{"compound": "Li3Bi", "space_group": "Fm-3m", "system": "on the lattice of Li3Sb", "method": "DFT-PBEsol", "mean nearest-neighbour (NN) spacing [Å]": 2.811, "average nearest-neighbor distance at the 8-coordinate Bi site [Å]": 2.811}
{"compound": "cubic strontium difluoride", "system": "-2.4% isotropic strain within the (001) plane", "method": "HSE06@PBE", "calculated energy band gap [eV]": 9.1}
{"compound": "Ta3Al5", "space_group": "P4/mmm", "method": "DFT-PBEsol", "min. optical phonon freq. at Γ (imag. as negative) [1/cm]": 89.34, "phonon-limited in-plane resistivity ρab at 300 K [μΩ·cm]": 38.65, "ρph(300 K) along c [μΩ·cm]": 56.64, "electronic MFP λe (T = 300 K) [nm]": 6.386}
{"compound": "LuAuGe", "space_group": "P63mc", "system": "+4.5% isotropic strain within the (0001) plane", "method": "DFT-PBE", "mean density of states in a window of roughly ±0.2 eV centred on EF [states/eV per atom]": 0.193}
{"compound": "Ti3NbC4", "space_group": "Pm-3m", "method": "DFT-PBEsol", "formation enthalpy [eV per atom]": -0.9}
{"compound": "NiWMoAl", "space_group": "F-43m", "method": "DFT-PBEsol", "second-order elastic constant C44 [GPa]": 80.43, "direction-averaged Drude plasma frequency [eV]": 4.277, "product of resistivity and electron mean free path, averaged over directions [10⁻¹⁶ Ω m²]": 9.735, "Poisson's ratio from the Hill-averaged bulk and shear moduli": 0.395, "polycrystalline longitudinal sound velocity [km/s]": 5.188, "vt (polycrystal) [km/s]": 2.164}
{"compound": "AlB2-type HfB2", "space_group": "P6/mmm", "method": "DFT-r2SCAN", "mean density of states in a window of roughly ±0.4 eV centred on EF [states/eV per atom]": 0.087}
{"compound": "AgCuIn2", "space_group": "P3m1", "method": "DFT-PBEsol", "remark": "without LO-TO splitting", "highest optical phonon frequency at Γ [1/cm]": 196}
{"compound": "rock-salt barium monosulfide", "method": "PET-OMAD-S+D3(BJ) (machine-learned potential)", "cell volume per atom [A^3/atom]": 31, "observed": "volume 32.58 Å³/atom (diffraction)"}
{"compound": "delafossite CuInO2", "space_group": "R-3m", "system": "at 3 GPa", "method": "DFT (LDA)", "remark": "without LO-TO splitting", "highest optical phonon frequency at Γ [1/cm]": 703, "observed": "CuInO2 (3-layer polytype, R-3m) at ambient pressure: highest zone-centre phonon 678 cm⁻¹ (powder, Raman)"}
{"compound": "Ga3N2As", "space_group": "I-4m2", "method": "PET-OMAD-S (machine-learned potential)", "VRH shear modulus G [GPa]": 51.73, "E_VRH [GPa]": 136.1, "second-order elastic constant C11 [GPa]": 168.8, "second-order elastic constant C12 [GPa]": 103.8, "second-order elastic constant C13 [GPa]": 97.22, "second-order elastic constant C33 [GPa]": 173.9}
{"compound": "wurtzite magnesium selenide", "space_group": "P63mc", "method": "DFT-PBEsol", "cell volume per atom [A^3/atom]": 26}